Computed values

## Pt3In in I4/mmm
DFT-r2SCAN results
cell volume per atom: 16.3 Å3/atom
experimental value: Pt3In (Pm-3m): volume = 15.86 Å³/atom (diffraction)

## TaNi5PdAl in P4/mmm, no. 123
DFT-r2SCAN results
cell volume per atom: 12.1 Å3/atom

## Nb2WSi2 in P4/mbm, no. 127
r²SCAN+SOC results
cell volume per atom: 15.3 Å3/atom

## V4Ni2Pd in Cmmm, no. 65
DFT-HSE06 results
cell volume per atom: 12.6 Å3/atom

## KLaYMnO5 in Imm2
DFT-HSE06 results
cell volume per atom: 14.3 Å3/atom

## GdZnPO in R-3m, no. 166
DFT-r2SCAN results
cell volume per atom: 16.8 Å3/atom

## Ba3Ag3AuIn2 in Cm
DFT-PBEsol results
cell volume per atom: 28.6 Å3/atom

## TiSi3O8 in P3m1, no. 156
rigid-ion Morse (force field) results
cell volume per atom: 18.5 Å3/atom

## alpha-tungsten
DFT-r2SCAN results
cell volume per atom: 15.9 Å3/atom
experimental value: volume = 15.85 Å³/atom (298 K, diffraction)

## cubic titanium trialuminide
DFT-r2SCAN results
cell volume per atom: 15.5 Å3/atom

## Hf3V3Ag4 in Amm2, no. 38
DFT-r2SCAN results
cell volume per atom: 17.3 Å3/atom

## Li2MgSnSe4 in Pc
SevenNet-0 (machine-learned potential) results
cell volume per atom: 26.5 Å3/atom

## MoIr4Rh2Ga in P4/mmm, no. 123
DFT-PBEsol results
cell volume per atom: 14.0 Å3/atom

## Tl2In2ZrTe4 in P-1
DFT-r2SCAN results
cell volume per atom: 33.7 Å3/atom

## Y2CoAuC in Cmmm
DFT-r2SCAN results
cell volume per atom: 18.0 Å3/atom

## Ta3WC2N2 in Pmm2, no. 25
DFT-PBEsol results
cell volume per atom: 10.7 Å3/atom

## ZrSOI2 in P-1, no. 2
SevenNet-l3i5+D3(BJ) (machine-learned potential) results
cell volume per atom: 27.6 Å3/atom

## HAlTeO5 in C2/c
DFT-r2SCAN results
cell volume per atom: 11.5 Å3/atom

## ZrO2 (zirconia) in Pbcn, no. 60
HISS results
cell volume per atom: 12.3 Å3/atom
experimental value: ZrO2 (P21/c): volume = 11.73 Å³/atom (298 K, diffraction)

## Al2Mo5 in R-3m
PET-OMat-S (machine-learned potential) results
cell volume per atom: 15.6 Å3/atom

## Sc4BiSe3 in I4/mmm, no. 139
DFT-PBEsol results
cell volume per atom: 21.4 Å3/atom

## VCrPt2 in P4/mmm, no. 123
PET-OMat-S (machine-learned potential) results
cell volume per atom: 14.2 Å3/atom

## Mn3P in I-4, no. 82
DFT-PBEsol results
cell volume per atom: 10.5 Å3/atom
experimental value: volume = 12.13 Å³/atom (diffraction)

## CaGe2P2 in C2/m, no. 12
BEEF-vdW results
cell volume per atom: 22.0 Å3/atom